Calculated properties

GaInSc5N7 in R3m by DFT-PBEsol => mean atomic volume 11.1 Å³ per atom
C2N2Te in Cmce, at 3 GPa by MACE-MPA-0+D3(BJ) (machine-learned potential) => mean atomic volume 19.0 Å³ per atom
Ta5NbMo6 in Immm, -3% biaxial strain in the (100) plane by MACE-MPA-0 (machine-learned potential) => mean atomic volume 16.5 Å³ per atom
Fe2PbCl6 in P-31m by MACE-MPA-0 (machine-learned potential) => mean atomic volume 25.2 Å³ per atom
D022 TaPd3 in I4/mmm, +1% biaxial strain in the (110) plane by EAM (force field) => mean atomic volume 15.9 Å³ per atom [experiment: unstrained TaPd3 (I4/mmm): volume = 15.01 Å³/atom (diffraction)]
MgHg4Zn2Te7 in Imm2 by MACE-MPA-0 (machine-learned potential) => mean atomic volume 34.6 Å³ per atom
C4H8N10O8 in P-1, at 1 GPa by rVV10 => mean atomic volume 9.2 Å³ per atom [experiment: C4H8N10O8 (P-1) at ambient pressure: volume = 9.79 Å³/atom (296 K, diffraction)]
CuNb6AsP in P-6, under biaxial strain of +1.2% in the (0001) plane by PET-MAD-S 1.6 (machine-learned potential) => mean atomic volume 16.7 Å³ per atom
NbTlK2O4 in I-42m by DFT-PBEsol => mean atomic volume 19.8 Å³ per atom
digallium tetrabromide in C2/m, under 6 GPa by DFT (LDA) => mean atomic volume 24.7 Å³ per atom
In8Pb2AsP3 in Pm by DFT-PBEsol => mean atomic volume 24.5 Å³ per atom
In5GaP5As in P3m1 by GFN1-xTB (tight binding) => mean atomic volume 25.9 Å³ per atom